Computed values

When MgAgPt3Si in R3m is calculated with DFT (r2SCAN), the density is 12.87 g/cm³, the mean distance to the nearest neighbour is 2.530 Å, the lattice constant a is 5.456 Å, the lattice constant c is 11.19 Å and the mean distance from the Ag site to its 16 nearest neighbours is 3.066 Å.

We ran DFT (r2SCAN) on Cd4SSe2Te in P2/m and found that its density is 6.745 g/cm³, its mean distance to the nearest neighbour is 2.839 Å, its lattice constant a is 7.031 Å, its lattice constant b is 4.047 Å, its lattice constant c is 7.035 Å and its β of the conventional cell is 109.3 °.

When KRb2Ag3BiSb in R3m is calculated with DFT-PBEsol, the density is 5.522 g/cm³, the mean distance to the nearest neighbour is 3.098 Å, the lattice constant a is 6.287 Å, the lattice constant c is 22.78 Å and the mean distance from the K site to its 18 nearest neighbours is 4.105 Å.

We ran r²SCAN+rVV10 on ordered CdSnSe1.5Te0.5 in Amm2 and found that its density is 6.464 g/cm³, its mean distance to the nearest neighbour is 2.786 Å, its lattice constant a is 8.464 Å, its lattice constant b is 4.112 Å, its lattice constant c is 12.20 Å and its mean distance from the Cd site to its 5 nearest neighbours is 2.927 Å.

We ran DFT-PBEsol on Fe3GaIn2 in P4/mmm and found that its density is 8.965 g/cm³, its mean distance to the nearest neighbour is 2.573 Å, its lattice constant a is 3.084 Å, its lattice constant c is 9.089 Å and its mean distance from the In site to its 8 nearest neighbours is 2.750 Å.

When YPd5Al2 (I4/mmm) is measured, a = 4.121, c = 14.822 Å (tetragonal ZrNi2Al5-type, powder, X-ray diffraction). When YPd5Al2 in I4/mmm is calculated with DFT-PBEsol, the density is 9.095 g/cm³, the mean distance to the nearest neighbour is 2.634 Å, the lattice constant a is 4.085 Å, the lattice constant c is 14.77 Å and the mean distance from the Y site to its 12 nearest neighbours is 2.927 Å.

When WCrNi6 in Pmm2 is calculated with DFT-PBEsol, the density is 11.05 g/cm³, the mean distance to the nearest neighbour is 2.445 Å, the lattice constant a is 4.107 Å, the lattice constant b is 4.947 Å, the lattice constant c is 4.349 Å and the mean distance from the W site to its 12 nearest neighbours is 2.513 Å.

In experiments on unstrained ScN (cubic, Fm-3m), the density is 4.21 g/cm³ (theoretical (fully dense) density). When rocksalt ScN (+0.75% biaxial strain in the (110) plane) is calculated with hybrid DFT (HSE06), the density is 4.279 g/cm³, the mean distance to the nearest neighbour is 2.249 Å, the shortest distance from N to its first shell of neighbours is 2.249 Å, the longest distance from N to its first shell of neighbours is 2.261 Å and the strain normal to the (110) plane is -0.312 %.

When Y4CGe2 in I4/mmm is calculated with DFT (r2SCAN), the density is 5.110 g/cm³, the mean distance to the nearest neighbour is 2.577 Å, the lattice constant a is 4.685 Å, the lattice constant c is 15.19 Å and the mean distance from the Ge site to its 9 nearest neighbours is 3.210 Å.

When GaIn3As2Sb2 in Pm is calculated with r²SCAN+rVV10, the density is 5.625 g/cm³, the mean distance to the nearest neighbour is 2.615 Å, the lattice constant a is 7.177 Å, the lattice constant b is 4.357 Å, the lattice constant c is 7.624 Å and the β of the conventional cell is 90.22 °.

When Ca2In in P-62m is calculated with DFT (r2SCAN), the density is 3.271 g/cm³, the mean distance to the nearest neighbour is 3.325 Å, the lattice constant a is 9.061 Å, the lattice constant c is 4.176 Å and the mean distance from the Ca site to its first shell of neighbours is 3.621 Å.

When ScIrRu2 in P4/mmm is calculated with DFT (r2SCAN), the density is 12.24 g/cm³, the mean distance to the nearest neighbour is 2.744 Å, the lattice constant a is 3.880 Å, the lattice constant c is 3.959 Å and the mean distance from the Ru site to its 12 nearest neighbours is 2.762 Å.